With r2SCAN meta-GGA, we obtain for the point defect Cd_In in H2InAsO5 in P-1 (1 of 4 replaced) a calculated maximum gap around the Fermi energy of 2.326 eV and a calculated occupied-unoccupied gap of 0.795 eV. With CAM-B3LYP, we obtain for the point defect N_O (site 2 of 3) in barium metavanadate (BaV2O6) in C2/m (1 of 36 replaced) (remark: doubtful) a calculated maximum gap around the Fermi energy of 5.892 eV. Calculations on the neutral point defect Zn_Cd (site 2 of 4) in Cd4HgZnTe6 in Cm (calculated in a cell of 36 atoms) with HSEsol yield a calculated maximum gap around the Fermi energy of 1.134 eV and a calculated occupied-unoccupied gap of 1.134 eV. Calculations on the point defect P_Se (site 1 of 4) in In3Se2S in P3m1 (1 of 12 replaced) with r²SCAN+D3(BJ) yield a calculated maximum gap around the Fermi energy of 0.625 eV and a calculated occupied-unoccupied gap of 0.000 eV. Calculations on cinnabar mercuric telluride with M06-2X yield a calculated maximum gap around the Fermi energy of 3.112 eV and a calculated occupied-unoccupied gap of 3.112 eV. Measurements on HgTe (phase not stated) find a band gap of 0.0 eV (zero-gap material). Calculations on Na3PuO4 in Fmmm with HISS yield a calculated maximum gap around the Fermi energy of 3.748 eV, a calculated occupied-unoccupied gap of 3.748 eV and a largest single-site spin moment (m_max) of 2.620 μB. With r²SCAN+D3(BJ), we obtain for the point defect S_O (next to 1 Mo) in La6MoO12 in R-3 (4.17% S doping) a calculated maximum gap around the Fermi energy of 2.374 eV and a calculated occupied-unoccupied gap of 2.374 eV. With r²SCAN+rVV10, we obtain for Mg3Ta6O11 in P-3m1 a calculated maximum gap around the Fermi energy of 0.646 eV and a calculated occupied-unoccupied gap of 0.646 eV. Calculations on the neutral point defect Si_i in KAlSiO4 in I-4 (calculated in a cell of 28 atoms) with SOGGA11-X (remark: doubtful) yield a calculated maximum gap around the Fermi energy of 3.874 eV. Calculations on YGa2AlN4 in Pmm2 with BLYP yield a calculated maximum gap around the Fermi energy of 1.764 eV and a calculated occupied-unoccupied gap of 1.764 eV. Calculations on Pb4Sn4SeTe7 in Cm with N12 (remark: doubtful: the cell may not be fully relaxed) yield a calculated maximum gap around the Fermi energy of 0.287 eV and a calculated occupied-unoccupied gap of 0.287 eV. With HSE06 hybrid DFT, we obtain for the point defect Sn_Ga (site 1 of 3) in GaAlAs2 in P3m1 (1 of 12 replaced) (remark: doubtful) a calculated maximum gap around the Fermi energy of 1.140 eV, a net spin magnetisation per cell of 0.000 μB and a largest single-site spin moment (m_max) of 0.000 μB. Calculations on the point defect Te_Br in Ac2PH2Br in P-3m1 (1 of 4 replaced) with TASK yield a calculated maximum gap around the Fermi energy of 2.838 eV and a calculated occupied-unoccupied gap of 0.000 eV. With HSE06+D3(BJ), we obtain for the neutral point defect H_i in Ca2PbI6 in P-31m (calculated in a cell of 27 atoms) (remark: doubtful) a calculated maximum gap around the Fermi energy of 1.968 eV. With TPSSh, we obtain for Be3Zn4Te7 in R3m a calculated maximum gap around the Fermi energy of 2.494 eV and a calculated occupied-unoccupied gap of 2.494 eV. Calculations on the point defect Pb_P (site 1 of 2) in BaGe7P12 in R-3 (1 of 24 replaced) with HSE06 hybrid DFT yield a calculated maximum gap around the Fermi energy of 1.272 eV and a calculated occupied-unoccupied gap of 0.000 eV. Experimentally, undoped BaGe7P12 (R-3) has a band gap of 1.6 eV (powder, diffuse reflectance).